| Crystal | Symmetry | Functional | Remark | Result | lab value |
|---|---|---|---|---|---|
| RuMoZr | I4mm | DFT (r2SCAN) | - | theoretical density 9.459 g cm⁻³; average nearest-neighbour interatomic distance 2.755 angstrom; unit-cell edge length a 3.220 angstrom; length of lattice vector c 9.761 angstrom; average distance from the Mo site to its 13 nearest neighbors 2.950 angstrom | - |
| TiHfAu | P-3m1 | DFT (r2SCAN) | - | theoretical density 12.93 g cm⁻³; average nearest-neighbour interatomic distance 2.789 angstrom; unit-cell edge length a 4.701 angstrom; length of lattice vector c 5.680 angstrom; average distance from the Hf site to its 14 nearest neighbors 3.043 angstrom | - |
| NbVCN | P4/nmm | DFT (PBEsol) | - | theoretical density 7.217 g cm⁻³; average nearest-neighbour interatomic distance 2.056 angstrom; unit-cell edge length a 3.017 angstrom; length of lattice vector c 8.590 angstrom; average distance from the Nb site to its 6 nearest neighbors 2.162 angstrom | - |
| NiNb<sub>3</sub> | Pm-3n | DFT (r2SCAN) | - | theoretical density 8.599 g cm⁻³; average nearest-neighbour interatomic distance 2.610 angstrom; unit-cell edge length a 5.070 angstrom; average distance from the Nb site to its 14 nearest neighbors 2.946 angstrom | - |
| RbLiH2Cl4 | I422 | DFT (r2SCAN) | - | theoretical density 2.170 g cm⁻³; average nearest-neighbour interatomic distance 1.970 angstrom; unit-cell edge length a 6.864 angstrom; length of lattice vector c 7.673 angstrom; average distance from the Li site to its 8 nearest neighbors 3.214 angstrom | - |
| SnCaF<sub>6</sub> | Fm-3m | DFT (r2SCAN) | - | theoretical density 3.028 g cm⁻³; average nearest-neighbour interatomic distance 2.003 angstrom; unit-cell edge length a 8.427 angstrom; average distance from the Sn site to its 6 nearest neighbors 1.968 angstrom | - |
| Cd3HgO4 | P2/m | rVV10 | - | theoretical density 8.902 g cm⁻³; average nearest-neighbour interatomic distance 2.384 angstrom; unit-cell edge length a 3.415 angstrom; lattice constant b 4.800 angstrom; length of lattice vector c 6.849 angstrom; lattice angle β of the conventional cell 90.16 ° | - |
| Ba3SnS4O | R3m | hybrid DFT (HSE06) | - | theoretical density 4.080 g cm⁻³; average nearest-neighbour interatomic distance 2.503 angstrom; unit-cell edge length a 9.428 angstrom; length of lattice vector c 10.71 angstrom; average distance from the Sn site to its first coordination shell 1.972 angstrom | - |
| Sc<sub>6</sub>As<sub>2</sub>PSe<sub>3</sub> | C2/m | DFT (r2SCAN) | - | theoretical density 4.741 g cm⁻³; average nearest-neighbour interatomic distance 2.690 angstrom; unit-cell edge length a 12.16 angstrom; lattice constant b 5.430 angstrom; length of lattice vector c 7.685 angstrom; lattice angle β of the conventional cell 108.3 ° | - |
| Zn<sub>3</sub>NbMg<sub>2</sub> | P4/mmm | DFT (r2SCAN) | - | theoretical density 5.650 g cm⁻³; average nearest-neighbour interatomic distance 2.815 angstrom; unit-cell edge length a 2.958 angstrom; length of lattice vector c 11.35 angstrom; average distance from the Zn site to its 12 nearest neighbors 2.865 angstrom | - |
| GaLuRb<sub>2</sub>Br<sub>3</sub>Cl<sub>3</sub> | P1 | DFT (PBEsol) | - | theoretical density 3.885 g cm⁻³; average nearest-neighbour interatomic distance 2.789 angstrom; unit-cell edge length a 7.381 angstrom; lattice constant b 7.686 angstrom; length of lattice vector c 7.780 angstrom; average distance from Br to its 2 nearest neighbors 2.877 angstrom | - |
| zirconium(IV) selenide | P2<sub>1</sub>/m | DFT (r2SCAN) | - | theoretical density 5.834 g cm⁻³; average nearest-neighbour interatomic distance 2.707 angstrom; unit-cell edge length a 5.412 angstrom; lattice constant b 3.972 angstrom; length of lattice vector c 6.935 angstrom; lattice angle β of the conventional cell 107.9 ° | ZrSe2 (hexagonal, P-3m1): density = 5.48 g/cm³ |
| AuZr | P4/nmm | DFT (r2SCAN) | - | theoretical density 12.01 g cm⁻³; average nearest-neighbour interatomic distance 2.871 angstrom; unit-cell edge length a 3.540 angstrom; length of lattice vector c 6.363 angstrom; average distance from the Zr site to its 12 nearest neighbors 3.131 angstrom | - |
| Bi<sub>5</sub>SbWO<sub>12</sub> | P1 | DFT (r2SCAN) | - | theoretical density 8.691 g cm⁻³; average nearest-neighbour interatomic distance 2.035 angstrom; unit-cell edge length a 6.750 angstrom; lattice constant b 6.765 angstrom; length of lattice vector c 6.880 angstrom; average distance from Bi to its 7 nearest neighbors 2.521 angstrom | - |
| HgCdBeSe<sub>3</sub> | P3m1 | DFT (PBEsol) | - | theoretical density 6.335 g cm⁻³; average nearest-neighbour interatomic distance 2.426 angstrom; unit-cell edge length a 4.073 angstrom; length of lattice vector c 10.20 angstrom; average distance from the Se site to its first coordination shell 2.493 angstrom | - |
| Al<sub>3</sub>P<sub>2</sub>N | I-4m2 | DFT (PBEsol) | - | theoretical density 2.643 g cm⁻³; average nearest-neighbour interatomic distance 2.163 angstrom; unit-cell edge length a 3.640 angstrom; length of lattice vector c 14.88 angstrom; average distance from the N site to its 4 nearest neighbors 2.009 angstrom | - |
| Au<sub>10</sub>MoCr | C2/m | DFT (r2SCAN) | - | theoretical density 16.90 g cm⁻³; average nearest-neighbour interatomic distance 2.863 angstrom; unit-cell edge length a 9.760 angstrom; lattice constant b 8.743 angstrom; length of lattice vector c 4.996 angstrom; lattice angle β of the conventional cell 102.5 ° | - |
| VNb<sub>5</sub> | Cmmm | DFT (r2SCAN) | - | theoretical density 8.253 g cm⁻³; average nearest-neighbour interatomic distance 2.764 angstrom; unit-cell edge length a 4.632 angstrom; lattice constant b 13.74 angstrom; length of lattice vector c 3.260 angstrom; average distance from the V site to its 8 nearest neighbors 2.789 angstrom | - |
| 1T-MnO2 | P-3m1 | r²SCAN+rVV10 | - | theoretical density 4.637 g cm⁻³; average nearest-neighbour interatomic distance 1.898 angstrom; unit-cell edge length a 2.847 angstrom; length of lattice vector c 4.436 angstrom; average distance from the O site to its 3 nearest neighbors 1.898 angstrom | MnO2 (pyrolusite, P42/mnm): density = 5 g/cm³ (specific gravity) |
| Fe<sub>4</sub>AsP | Imma | DFT (r2SCAN) | not the ground state | theoretical density 7.371 g cm⁻³; average nearest-neighbour interatomic distance 2.306 angstrom; unit-cell edge length a 5.156 angstrom; lattice constant b 5.167 angstrom; length of lattice vector c 11.14 angstrom; average distance from the P site to its 9 nearest neighbors 2.428 angstrom | - |
| lithium aluminum diselenide | I-42d | DFT (r2SCAN) | - | theoretical density 3.435 g cm⁻³; average nearest-neighbour interatomic distance 2.436 angstrom; unit-cell edge length a 5.870 angstrom; length of lattice vector c 10.77 angstrom; average distance from the Al site to its 4 nearest neighbors 2.395 angstrom | - |
| GaAgCsFrCl<sub>6</sub> | F-43m | DFT (r2SCAN) | - | theoretical density 4.514 g cm⁻³; average nearest-neighbour interatomic distance 2.687 angstrom; unit-cell edge length a 10.32 angstrom; average distance from the Ga site to its 6 nearest neighbors 2.401 angstrom | - |
| InAuLaGe<sub>2</sub> | I-4m2 | DFT (r2SCAN) | - | theoretical density 8.847 g cm⁻³; average nearest-neighbour interatomic distance 2.798 angstrom; unit-cell edge length a 4.265 angstrom; length of lattice vector c 12.30 angstrom; average distance from the In site to its 4 nearest neighbors 2.783 angstrom | - |
| BiCd<sub>6</sub>Ba<sub>2</sub>Sb | Amm2 | DFT (r2SCAN) | - | theoretical density 7.121 g cm⁻³; average nearest-neighbour interatomic distance 3.018 angstrom; unit-cell edge length a 6.893 angstrom; lattice constant b 6.892 angstrom; length of lattice vector c 12.56 angstrom; average distance from the Cd site to its first coordination shell 3.124 angstrom | - |
| AlIn<sub>4</sub>PSb<sub>4</sub> | R3m | DFT (r2SCAN) | - | theoretical density 5.201 g cm⁻³; average nearest-neighbour interatomic distance 2.703 angstrom; unit-cell edge length a 4.490 angstrom; length of lattice vector c 55.09 angstrom; average distance from the In site to its 4 nearest neighbors 2.765 angstrom | - |
| Pt<sub>4</sub>Ru<sub>2</sub>Sc<sub>5</sub>Zr | I4/mmm | DFT (r2SCAN) | - | theoretical density 10.34 g cm⁻³; average nearest-neighbour interatomic distance 2.802 angstrom; unit-cell edge length a 4.696 angstrom; length of lattice vector c 18.92 angstrom; average distance from Sc to its 8 nearest neighbors 2.830 angstrom; average distance from Zr to its 8 nearest neighbors 2.820 angstrom | - |
| Mg<sub>4</sub>KP<sub>3</sub> | P4/mmm | DFT (PBEsol) | - | theoretical density 2.040 g cm⁻³; average nearest-neighbour interatomic distance 2.688 angstrom; unit-cell edge length a 4.320 angstrom; length of lattice vector c 10.00 angstrom; average distance from the P site to its first coordination shell 2.611 angstrom | - |
| GaMg<sub>2</sub> | P4/nmm | DFT (r2SCAN) | - | theoretical density 3.187 g cm⁻³; average nearest-neighbour interatomic distance 2.769 angstrom; unit-cell edge length a 4.108 angstrom; length of lattice vector c 7.307 angstrom; average distance from the Ga site to its 9 nearest neighbors 2.887 angstrom | GaMg2 (P-62c): density = 3.25 g/cm³ (single crystal, X-ray density) |
| IrPtCu2Al4 | Cmm2 | DFT (r2SCAN) | - | theoretical density 9.537 g cm⁻³; average nearest-neighbour interatomic distance 2.565 angstrom; unit-cell edge length a 5.242 angstrom; lattice constant b 7.868 angstrom; length of lattice vector c 5.255 angstrom; average distance from the Pt site to its 14 nearest neighbors 2.794 angstrom | - |
| RbCdAlBr6 | P312 | DFT (r2SCAN) | - | theoretical density 3.721 g cm⁻³; average nearest-neighbour interatomic distance 2.653 angstrom; unit-cell edge length a 6.882 angstrom; length of lattice vector c 7.662 angstrom; average distance from the Al site to its 6 nearest neighbors 2.523 angstrom | - |
| zircon-type BNbO<sub>4</sub> | - | DFT (r2SCAN) | - | theoretical density 5.224 g cm⁻³; average nearest-neighbour interatomic distance 1.566 angstrom; unit-cell edge length a 6.235 angstrom; length of lattice vector c 5.485 angstrom; average distance from the Nb site to its 8 nearest neighbors 2.074 angstrom | density = 5.27 g/cm³ (zircon type, X-ray density), a = 6.214, c = 5.476 Å (diffraction) |
| GeSi<sub>7</sub>C<sub>8</sub> | F-43m | DFT (r2SCAN) | - | theoretical density 3.604 g cm⁻³; average nearest-neighbour interatomic distance 1.889 angstrom; unit-cell edge length a 8.764 angstrom; average distance from the Ge site to its 4 nearest neighbors 1.950 angstrom | - |